DFT results

PtNiSi (space group P63/mmc), pressurized to 10 GPa; PBE; atomic volume 12.4 Å³/atom
boron nitride (space group Fmm2), +2.4% biaxial strain parallel to (010), zero out-of-plane strain; LDA (remark: without LO-TO splitting); ω_max(Γ) 1285 cm⁻¹ [measured: unstrained BN (hexagonal, AA' stacking, P63/mmc): highest zone-centre phonon 1366 cm⁻¹ (Raman spectroscopy)]
Fe2PtPd3Ni2 (space group Pmm2); PBEsol; E_f -0.08 eV atom⁻¹
LiAg3I4 (space group C2/m); PBE; bulk modulus B 31 GPa
Sr3HfTiO7 (space group I4mm); mBJ; electron effective mass m* 0.93 m_e
TiW2MoS8 (space group P3m1); PBE+D3(BJ); E_f -1.05 eV atom⁻¹
Bi2InSbS6, freestanding sheet; HSE06@PBE; calculated band gap E_g 1.60 eV
zinc silicon nitride (space group R3m); PBE+D3(BJ) (remark: doubtful); average high-frequency dielectric constant 6.024
Sr2HfTiO6 (space group Pmm2), under biaxial strain of -1.5% in the (010) plane; PBEsol; atomic volume 12.6 Å³/atom
low quartz (silicon dioxide); PBEsol; electron effective mass m* 0.50 m_e [measured: SiO2 (amorphous): electron mass 0.5 m_e (film, tunnelling effective mass, thermally grown thin oxide, Fowler-Nordheim tunnelling)]
Pt3Fe (space group Cmmm), +4.5% biaxial strain in the (001) plane; PBEsol; average DOS within approximately ±0.2 eV of the Fermi level 1.071 states/eV per atom; spin polarization near the Fermi level -36.31 %; largest local magnetic moment (spin contribution) 3.162 μB; E(ε) − E(0) 76.56 meV/atom; mean in-plane normal stress in the tension-positive convention 17.79 GPa [measured: unstrained Pt3Fe (Cu3Au type, Pm-3m): ordered moment 3.3 μB (for Fe, atomically ordered, neutron diffraction)]
Pt3Hg (space group Pm-3m), +1.6% biaxial strain in the (111) plane; LDA; lowest zone-centre optic mode frequency (negative when imaginary) 97.00 cm⁻¹
TiWO5 (space group Pmn21), under biaxial strain of -0.5% in the (001) plane; PBEsol; cell parameter a 3.773 Å; unit-cell parameter b 3.832 Å; lattice parameter c 12.61 Å; mass density 5.678 g/cm^3; mean NN distance 1.814 Å; minimum distance from O to its nearest neighbors 1.709 Å
HfVO4 (space group Pmn21); LDA (remark: doubtful: differences from other cells or methods may come from unequal k-meshes, smearings or other settings); spin polarization near the Fermi level 85.97 %
VWO5 (space group Pmn21); BLYP; average DOS within approximately ±0.4 eV of the Fermi level 0.175 states/eV per atom; spin polarization near the Fermi level 53.20 %; largest local magnetic moment (spin contribution) 0.548 μB
lithium zinc phosphate (space group I-4); PET-OMat-S (machine-learned potential); lowest zone-centre optic mode frequency (negative when imaginary) 167.7 cm⁻¹
TiTaSi4 (space group F222), under uniaxial strain of +4.5% in the [100] direction; LAK; average DOS within approximately ±0.2 eV of the Fermi level 0.240 states/eV per atom
rock-salt zirconium mononitride (space group Fm-3m), under biaxial strain of -1% in the (001) plane; LDA; lowest zone-centre optic mode frequency (negative when imaginary) 503.4 cm⁻¹
BiGaSb2Te6 (space group R3m); r2SCAN+D3(BJ); average DOS within approximately ±0.2 eV of the Fermi level 0.119 states/eV per atom
MgSnAs2 (space group R3m), under uniaxial strain of +1.5% in the [11-20] direction; revPBE (remark: doubtful); average DOS within approximately ±0.2 eV of the Fermi level 0.058 states/eV per atom
AuO2 (space group Cmcm); PBE+D3(BJ); average DOS within approximately ±0.2 eV of the Fermi level 0.776 states/eV per atom; Voigt–Reuss–Hill shear modulus 22.69 GPa; polycrystalline Young's modulus (Hill) 56.53 GPa; ν_H 0.245
InGaAlAs3 (space group P3m1); SevenNet-0 (machine-learned potential); atomic volume 25.6 Å³/atom
Eu6Zn23Sb (space group Fm-3m); PBE+U; cell parameter a 13.41 Å
Fe2Co3Ni3 (space group P4mm), under biaxial strain of +3% in the (110) plane; MACE-MPA-0 (machine-learned potential); E(ε) − E(0) 20.80 meV/atom; mean in-plane normal stress in the tension-positive convention 9.527 GPa
AlIn3O6 (space group R3), keeping the Ti3AlO6 lattice; PBE; calculated lowest direct band-gap energy E_dir 2.936 eV
In2PAs (space group P3m1); GFN1-xTB (tight binding); atomic volume 27.2 Å³/atom
Mg3Mn4O7 (space group Immm), under biaxial strain of -2.4% in the (100) plane; PET-OMat-S (machine-learned potential); E(ε) − E(0) 11.39 meV/atom; mean in-plane normal stress in the tension-positive convention -7.236 GPa
LiZnAsO4 (space group I-4); PET-OMat-S (machine-learned potential) (remark: without LO-TO splitting); ω_max(Γ) 767 cm⁻¹
WSTe, freestanding sheet, -1% in-plane biaxial strain; PBE; mean NN distance 2.531 Å; distance between the outermost atomic planes 3.420 Å; minimum distance from W to its nearest neighbors 2.436 Å; d_max from W to its first coordination shell 2.723 Å
2H delafossite copper indium oxide, under biaxial strain of +2.4% in the (0001) plane; PBE; E(ε) − E(0) 8.477 meV/atom; mean in-plane normal stress in the tension-positive convention 3.835 GPa
AlB3N4 (space group Imm2), at 6 GPa; PBE+D3; electron effective mass m* 0.44 m_e
GaSb (space group F-43m), on the lattice of InSb; PBE+D3(BJ) (remark: doubtful); ν_H 0.049 [measured: unstrained GaSb (zincblende, F-43m): Poisson's ratio 0.31]